| Crystal | Space group | System | Functional | Bulk modulus B [GPa] | experiment |
|---|---|---|---|---|---|
| Sn2Ge3STe4 | C2/m | - | SevenNet-l3i5 (machine-learned potential) | 42 | - |
| RuAl2 | Fddd | - | PBEsol | 180 | - |
| CsLaSe2 | R-3m | - | PBEsol | 34 | - |
| Al4Hf5 | P6_3/mcm | - | PBEsol | 116 | - |
| PbScIO6 | P312 | - | r²SCAN | 96 | - |
| vacancy-ordered double perovskite Cs2TeBr6 | Fm-3m | - | CHGNet 0.3.0 (machine-learned potential) | 7 | bulk modulus = 14 GPa (powder, synchrotron X-ray diffraction to 10.3 GPa in neon) |
| Sn2Zn4S3Se3 | Cm | - | PBEsol | 18 | - |
| TaPt2Pd | Pmmn | - | SevenNet-l3i5 (machine-learned potential) | 258 | - |
| Re5Ta4Ti | P4/mmm | fixed TiTa4Mn5 cell | r²SCAN | 483 | - |
| Al5CuIrMo | P3m1 | - | PET-OMat-S (machine-learned potential) | 133 | - |
| Pt3Ni4 | R3 | - | r²SCAN | 207 | - |
| BiPd6Pb | Cmmm | Cmmm-ordered | MACE-MPA-0 (machine-learned potential) | 129 | - |
| Sn2W | Fddd | - | PBEsol | 140 | - |
| Mg2Cd3S5 | I-4m2 | on the lattice of Mg2Cd3Se5 | HSE06 | 31 | - |
| AlGa3Ti4 | Pmm2 | fixed Zr4Ga3Al cell | PET-OMat-S (machine-learned potential) | 34 | - |
| MgCdSeTe | Pmn2_1 | fixed HgMgSeTe cell | PBEsol | 42 | - |